First-principles data

Within DFT-PBEsol, In3AlS4 [Cc] is found to have a volume of 22.4 Å³ per atom.
Within DFT-HSE06, Mn3Pt [Pm-3n] (remark: not the ground state) is found to have a net moment of 3.33 μB per atom.
Ti2Si2O7 [C2/m] (+2.25% uniaxial strain along [010], other dimensions held) was studied in DFT (LDA), where its net moment equals 0.15 μB per atom.
Ti5C2N3 [Immm] (+3% biaxial strain in the (001) plane) was studied in DFT-HSE06, where its volume equals 10.0 Å³ per atom.
Within DFT-r2SCAN, PtPdGe [P63mc] (+2.4% biaxial strain in the (0001) plane) is found to have a volume of 16.2 Å³ per atom.
Within DFT-r2SCAN, MgPtNiIn [F-43m] (-1% uniaxial strain along [111]) is found to have a density of states within about 0.2 eV of the Fermi level of 0.499 states/eV per atom, a mean Fermi velocity of 6.843 10⁵ m/s, an energy relative to the unstrained cell of 0.948 meV/atom and a uniaxial stress, positive in tension of -1.964 GPa.
Au3Ag2MgSc [C2] was studied in MACE-MPA-0 (machine-learned potential), where its energy of formation equals -0.38 eV per atom.
RuZrSi [Pnma] (-1.2% uniaxial strain along [001]) was studied in SevenNet-0 (machine-learned potential), where its volume equals 16.4 Å³ per atom. Experimentally, unstrained RuZrSi (P-62m) has a volume of 15.78 Å³/atom (diffraction).
Within SevenNet-0 (machine-learned potential), AuNiRh2Mg4 [R-3m] (remark: without LO-TO splitting) is found to have a top optical phonon of 286 cm⁻¹.
Within DFT-PBEsol, Cu2BiLaO4 [P-3m1] (remark: without LO-TO splitting) is found to have a top optical phonon of 701 cm⁻¹.
Within HISS, Al3Co5 [P3m1] is found to have a net moment of 1.18 μB per atom.
Within DFT (LDA), ZnBiP [P3m1] is found to have an energy of formation of 0.13 eV per atom.
In3S4 [Fd-3m] was studied in SevenNet-0 (machine-learned potential), where its volume equals 25.3 Å³ per atom. In the lab, In3S4 (Fd-3m) shows a volume of 22.02 Å³/atom (diffraction).
Within rev-vdW-DF2, AgC4P3 [Ima2] is found to have an energy of formation of 0.91 eV per atom.
Within DFT (LDA), Mn3Si [Pm-3m] is found to have a volume of 10.8 Å³ per atom. When Mn3Si (Fm-3m) is measured, the volume is 11.67 Å³/atom (diffraction).
Within PET-OMat-S (machine-learned potential), Co2Mn13 [C2/m] is found to have an energy of formation of -0.02 eV per atom.